DFT results

Within HSE06, ZrCdAg$_2$S$_4$ in I$\bar{4}$2m, tetragonal ((100) in-plane biaxial strain of -1%) is found to have a c lattice constant of 11.62 angstrom, a mass per unit volume of 4.588 g/cm³, an average distance from each atom to its closest neighbor of 2.472 angstrom, a shortest center-to-vertex distance in the S coordination polyhedron of 2.419 angstrom, a maximum first-shell bond length around sulfur of 2.568 angstrom and a strain component in the direction normal to (100) of 1.484 %. Within MACE-MPA-0 (machine-learned potential), Mo$_3$Ta$_4$ in I4/mmm, tetragonal is found to have a lowest zone-center optical phonon frequency (negative if imaginary) of 56.39 cm^-1. Within N12, CuBC$_4$N$_4$ in P$\bar{4}$3m, cubic (biaxially strained by +2.4% in the (111) plane, cell otherwise fixed) (remark: without LO-TO splitting) is found to have a highest phonon wavenumber at q = 0 (without LO–TO splitting) of 2337 cm^-1. B$_3$N$_2$As in I$\bar{4}$m2, tetragonal (-1.2% uniaxial strain parallel to [001]) was studied in PBEsol, where its E$_{strain}$ equals 1.725 meV per atom and its uniaxial stress σ (positive in tension) equals -5.488 GPa. Within PBEsol, Al4AsO3 in I4/mmm is found to have a formation enthalpy of -0.98 eV per atom. LiF in Fm-3m was studied in HSE06, where its calculated smallest direct gap equals 11.48 eV. Experiment gives it a band gap of 14.0 eV. Within r2SCAN, AuIn$_2$LaO$_6$ in P$\bar{1}$, triclinic (remark: doubtful) is found to have an electron effective mass of 1.49 mₑ. Within r²SCAN+rVV10, CaSrGe$_2$Se$_4$ in P2/m, monoclinic is found to have an atomic volume of 25.3 Å^3/atom. Ga3Al3P2Bi4 in P3m1 was studied in PET-MAD-S 1.6 (machine-learned potential), where its VRH shear modulus G equals 27.35 GPa, its VRH Young's modulus equals 69.48 GPa, its C$_{11}$ equals 86.89 GPa, its C$_{12}$ equals 34.10 GPa, its C$_{13}$ equals 25.63 GPa and its C$_{33}$ equals 110.3 GPa. Within r2SCAN, In$_3$Zn$_3$Pt$_2$PdZr$_3$ in Imm2, orthorhombic (5 GPa) is found to have an atomic volume of 17.3 Å^3/atom. Within PBEsol, SnSc$_2$O$_5$ in Cmc2$_1$, orthorhombic is found to have a static dielectric constant ε$_0$ of 18.9. Within MS2, Ti$_6$Si$_2$P in P$\bar{6}$2m, hexagonal (remark: doubtful: it includes the strain energy of another functional's geometry) is found to have a formation enthalpy of -0.83 eV per atom. Cu3Au-type Mn$_3$Ge (biaxially strained by +2% in the (001) plane, cell otherwise fixed) was studied in HSEsol (remark: doubtful; without LO-TO splitting), where its highest phonon wavenumber at q = 0 (without LO–TO splitting) equals 223 cm^-1. CaF2-type CoSi$_2$ (under +6.75% shear between [110] and [001]) was studied in LDA, where its lowest zone-center optical phonon frequency (negative if imaginary) equals 326.7 cm^-1. Within HSE03+SOC, NaBiSn2O6 in R3 is found to have a calculated band gap E$_g$ of 3.03 eV. TiZnN$_2$ in P3m1, trigonal (lattice parameters set to ZnHfN$_2$ values) was studied in B1WC, where its calculated band gap E$_g$ equals 2.25 eV. HgMg$_3$O$_4$ in P$\bar{6}$m2, hexagonal was studied in r2SCAN, where its atomic volume equals 13.0 Å^3/atom. Within CAM-B3LYP, LaSeF in R$\bar{3}$m, rhombohedral is found to have a calculated smallest direct gap of 6.338 eV. When LaSeF (P4/nmm) is measured, the band gap is 2.3 eV (powder, diffuse reflectance). Within HSE06, Al$_2$GaN$_3$ in I$\bar{4}$m2, tetragonal (6 GPa) is found to have a calculated band gap E$_g$ of 4.50 eV. Measurements on Al2GaN3 (alloy, P63mc) find a band gap of 4.87 eV (film, optical transmittance and reflectance). Sc$_4$As$_3$Se in Cmmm, orthorhombic (lattice parameters set to Sc$_4$Sb$_3$Se values) was studied in HSE06 (remark: without LO-TO splitting), where its highest phonon wavenumber at q = 0 (without LO–TO splitting) equals 229 cm^-1. ZnBaAsH in P3m1, trigonal (lattice parameters set to BaZnPH values) was studied in r2SCAN, where its average distance from each atom to its closest neighbor equals 2.102 angstrom and its avg. NN distance at the As site (3 neighbors) equals 2.481 angstrom. Within r2SCAN, PdTiSi in P6$_3$mc, hexagonal is found to have an atomic volume of 15.2 Å^3/atom. Zn$_2$AgBO$_4$ in I$\bar{4}$2m, tetragonal was studied in PBEsol (remark: without LO-TO splitting), where its highest phonon wavenumber at q = 0 (without LO–TO splitting) equals 871 cm^-1. AlZn$_2$AgS$_3$O in Cm, monoclinic was studied in PBEsol, where its polycrystalline transverse sound velocity equals 2.474 km s⁻¹ and its Θ$_D$ (elastic) equals 317.7 K. Within HISS+SOC, InTi$_2$YC in P4/mmm, tetragonal is found to have a calculated band gap E$_g$ of 0.00 eV. Within SevenNet-0 (machine-learned potential), SnZn$_2$Ba in R$\bar{3}$m, rhombohedral is found to have a lowest zone-center optical phonon frequency (negative if imaginary) of 49.35 cm^-1. Within r²SCAN+rVV10, NiInF$_6$ in R$\bar{3}$, rhombohedral (-1.5% uniaxial strain parallel to [0001]) is found to have a magnetic moment per atom of 0.38 μB/atom. Within PBEsol, Sr2ZnCdO2Te2 in Cm is found to have an atomic volume of 24.3 Å^3/atom. Within WC, B2NP in P-4m2 (+1% biaxial strain in the (001) plane) is found to have an atomic volume of 8.8 Å^3/atom. Ag$_8$CuCo in Cmmm, orthorhombic was studied in r2SCAN (remark: not the ground state), where its formation enthalpy equals 0.12 eV per atom. Within PBEsol, CuIrSc$_2$ in Fm$\bar{3}$m, cubic (biaxially strained by +2.4% in the (110) plane, cell otherwise fixed) (remark: without LO-TO splitting) is found to have a highest phonon wavenumber at q = 0 (without LO–TO splitting) of 256 cm^-1. MoNb$_2$Ta$_3$ in Cmmm, orthorhombic was studied in MACE-MPA-0 (machine-learned potential), where its bulk modulus B$_0$ equals 199 GPa.